K$_{3}$NaRu$_{2}$O$_{8}$ (C2/c) by hybrid DFT (HSE06) → sizes of the largest moments within atomic spheres (Ru) 0.82 μB, sizes of the largest moments within atomic spheres (O) 0.20 μB
RbBa$_{2}$V$_{2}$F$_{11}$ (I4/mmm) by hybrid DFT (HSE06) → sizes of the largest moments within atomic spheres (V) 1.52 μB
BaFe$_{2}$O$_{4}$ (P6$_{3}$22) by hybrid DFT (HSE06) → sizes of the largest moments within atomic spheres (Fe) 3.68 μB; vs lab value: BaFe2O4 (gamma, stuffed tridymite, orthorhombic Cmc2_1, Cmc21): ordered moment = 3.74 μB (for Fe, 300 K, neutron powder diffraction)
CsTiVBr$_{6}$ (C2) by hybrid DFT (HSE06) → sizes of the largest moments within atomic spheres (V) 2.58 μB, sizes of the largest moments within atomic spheres (Ti) 0.88 μB
Cs4As3 (Cmcm) by hybrid DFT (HSE06) → sizes of the largest moments within atomic spheres (As) 0.14 μB
MoH$_{2}$Br$_{6}$ (P-1) by hybrid DFT (HSE06) → sizes of the largest moments within atomic spheres (Mo) 2.08 μB, sizes of the largest moments within atomic spheres (Br) 0.27 μB
RbSrCeCl$_{6}$ (P-31c) by hybrid DFT (HSE06) → sizes of the largest moments within atomic spheres (Ce) 0.98 μB
K$_{2}$NiF$_{5}$ (P4/mmm) by hybrid DFT (HSE06) → sizes of the largest moments within atomic spheres (Ni) 0.85 μB